First-principles data

At the DFT (PBE) level, Al2In3P5 (R3m) shows a cell volume per atom of 24.1 A^3/atom.
When MgF2 (P42/mnm) is measured, the static permittivity is 5 (bulk value). According to DFT (PBEsol), fluorite-type magnesium difluoride has an εs of 9.3.
At the DFT (LDA) level, the (11-20) surface plane of Mg3O4Zn (R-3m) (thickness t = 4.5 Å) shows a VBM depth below vacuum of 4.52 eV.
According to DFT (PBE), the (110) surface of Na2CdPb (F-43m) (8.0 Å film) has an electron work function of 3.17 eV.
As measured, LiGaTe2 (I-42d) has a band gap of 2.31 eV (chalcopyrite). According to DFT (LDA), chalcopyrite lithium gallium ditelluride has a calculated band-gap energy of 1.74 eV.
At the DFT (PBEsol) level, Ge3O8Si (C2) shows a cell volume per atom of 14.7 A^3/atom.
At the DFT (PBEsol) level, a Te_Sb center in Al4As2PSb (Pm) (1 out of 4) shows a unit-cell edge length a of 6.633 Å, a lattice parameter b of 4.053 Å, a c-axis length of 7.059 Å, a mean dopant-site bond length (CN = 4) of 2.703 Å and an atomic volume change ΔΩ/Ω0 of 0.128 %.
At the DFT (LDA) level, an Al_Sc center in lutetium scandium oxide (LuScO3) (P3m1) (1 out of 6) shows a unit-cell edge length a of 3.407 Å, a c-axis length of 5.564 Å, a mean dopant-site bond length (CN = 4) of 1.790 Å and an atomic volume change ΔΩ/Ω0 of -0.190 %.
At the DFT (PBEsol) level, a Zn_Au center in AuIn2Sn2 (Aea2) (dopant: Zn, 25%) shows a unit-cell edge length a of 6.432 Å, a lattice parameter b of 6.455 Å, a c-axis length of 11.75 Å, a mean dopant-site bond length (CN = 8) of 2.835 Å and an atomic volume change ΔΩ/Ω0 of -0.078 %.
According to optB88-vdW, the (110) surface plane of disodium tetrasulfide (NaS2) (I-42d) (thickness t = 6.9 Å) has a VBM depth below vacuum of 5.30 eV.
According to RPBE, CFe4SnTi2 (P4/mmm) has a calculated band-gap energy of 0.00 eV.
Measurements on Sn (I41/amd) find a vacancy formation energy of 0.51 eV (assignment to single vacancy uncertain). According to DFT (PBE), a V_Sn (q = 0) center in diamond cubic elemental tin (32-atom supercell, referenced to the pure elements) has a formation enthalpy of 1.93 eV.
According to DFT (PBE), the (100) surface plane of AuZr2 (I4/mmm) (thickness t = 8.3 Å) has an electron work function of 3.45 eV.
According to vdW-DF-cx, In2Na10S5Se3 (P1) has an electron effective mass of 0.27 m₀.
In the lab, Bi2O2Se (I4/mmm) shows a formation enthalpy of -438 kJ/mol, or -0.907 eV per atom (give or take 0.035, at 298 K, from decomposition pressures). According to PBE+D4, bismuth oxyselenide (Bi2O2Se) (I4/mmm) has an E_f of -1.06 eV per atom.
At the DFT (r2SCAN) level, the (11-20) surface plane of NiAs-type chromium(II) telluride (thickness t = 4.0 Å) (remark: doubtful: it includes the strain energy of another functional's geometry) shows a surface energy σ of 0.28 J m⁻².
At the DFT (PBE) level, Al3As3GaInP2 (Cm) shows a density of 3.899 g/cm^3, a nearest-neighbor distance averaged over all atoms of 2.430 Å, a unit-cell edge length a of 13.42 Å, a lattice parameter b of 4.055 Å, a c-axis length of 9.927 Å and a lattice angle β of the conventional cell of 119.4 degrees.
At the DFT (PBE) level, the (10-10) surface plane of Al5InN6 (P31m) (thickness t = 4.8 Å) shows a nearest-neighbor distance averaged over all atoms of 1.852 Å, a vertical distance between the film's topmost and bottommost nuclei of 3.627 Å and a shortest nearest-neighbor distance of 1.796 Å.
At the DFT (PBE) level, the (110) surface plane of D03-ordered CoFe3 (thickness t = 4.0 Å) shows an electron work function of 4.71 eV.
According to PBE+D3(BJ), a two-dimensional (2D) nanosheet of 6H-cadmium diiodide (P-3m1) (2-layer-thick film) has a nearest-neighbor distance averaged over all atoms of 3.000 Å, a thickness between the outermost atoms of 10.32 Å and an average layer-to-layer distance of 6.847 Å.
At the DFT (PBE) level, the (11-20) surface of In2GaAs3 (P3m1) (8.5 Å film) shows a VBM depth below vacuum of 4.94 eV.
Experimentally, PdCoO2 (R-3m) has a work function of 7.8 eV (single crystal, (0001) face, scanning tunnelling microscopy). According to DFT (PBEsol), the (11-20) surface of delafossite PdCoO2 (R-3m) (4.2 Å film) has an electron work function of 4.75 eV.
At the DFT (PBE) level, a V_Se (q = 0) center in elemental selenium (Se) (P3_121) (-0.8% biaxial strain in the (0001) plane, 27-atom supercell) shows a mean radial displacement of the defect's first coordination shell (positive outward) of -0.049 Å and a maximum change in position of a host atom of 0.120 Å.
At the DFT (PBEsol) level, the (11-20) surface of PbCdTe2 (R-3m) (8.8 Å film) shows a surface energy σ of 0.29 J m⁻².
At the DFT (LDA) level, a V_O (q = 0) center (next to 3 Mg and 1 Pt) in Mg2O4Pt (Imma) (28-atom supercell, referenced to the pure elements) shows a formation enthalpy of 4.40 eV.
At the SevenNet-0 (machine-learned potential) level, the (0001) surface of K2O (P-3) (13.6 Å film) shows a surface energy σ of -0.20 J m⁻².
According to WC, Ge2SiSn3 (P3m1) (remark: doubtful) has a mean density of states in a window of roughly ±0.4 eV centred on EF of 0.065 states/eV per atom.
At the DFT (PBEsol) level, Co8NbTi2W (Pmm2) shows a mean density of states in a window of roughly ±0.4 eV centred on EF of 1.480 states/eV per atom, a DOS spin polarization near EF of -8.23 % and a largest atomic spin magnetic moment of 0.328 Bohr magnetons.
At the DFT (PBE) level, the (111) surface of LaIn3 (Pm-3m) (8.3 Å film) shows a surface energy σ of 0.71 J m⁻².
According to DFT (PBEsol), the (100) surface plane of As2In5P2Sb (I-4m2) (thickness t = 6.5 Å) has a VBM depth below vacuum of 4.72 eV.
According to PBE+D3(BJ), a two-dimensional (2D) nanosheet of BiSbTe3 (R3m) (2-layer-thick film) has a calculated band-gap energy of 0.45 eV.
According to DFT (PBE), the (10-10) surface plane of hexagonal cadmium(II) telluride (thickness t = 4.0 Å) has a nearest-neighbor distance averaged over all atoms of 2.786 Å, a vertical distance between the film's topmost and bottommost nuclei of 2.070 Å and a shortest nearest-neighbor distance of 2.786 Å.